Simulation summary

HSE06 hybrid DFT run on GdMg3BeB7F32 (P1, #1) finished: computed band gap = 8.74 eV
HSE06 hybrid DFT run on PbZn31Te32 (P-43m) finished: computed band gap = 1.58 eV
r2SCAN meta-GGA run on PbSc3B5 (P-6m2, #187) finished: computed band gap = 0.00 eV
HSE06 hybrid DFT run on LiGe2N3 (Cmc21, #36) finished: computed band gap = 4.38 eV [measured: band gap 3.9 eV (powder, diffuse reflectance)]
DFT (PBEsol) run on Pt3Np (P63/mmc, #194) finished: computed band gap = 0.00 eV [measured: Pt3Np (TiNi3 type, P63/mmc): band gap 0 eV (metallic, no gap)]
r2SCAN meta-GGA run on Be9Cu4Pd5 (P4/mmm, #123) finished: computed band gap = 0.00 eV
r2SCANh run on Sr16Ti6IrTaO32 (P2/m) finished: computed band gap = 2.21 eV
r2SCAN+rVV10 run on LiMoTe2Cl (R3m) finished: computed band gap = 0.59 eV
r2SCAN meta-GGA run on BSb (F-43m) finished: computed band gap = 0.86 eV
HSE06 hybrid DFT run on NdTlO3 (Ibca, #73) (remark: 4f levels left out) finished: computed band gap = 2.26 eV
HSE06 hybrid DFT run on GaInTeO6 (P42nm, #102) finished: computed band gap = 2.72 eV
G0W0 with spin-orbit coupling run on Ga3ZnON3 (P1, #1) finished: computed band gap = 2.92 eV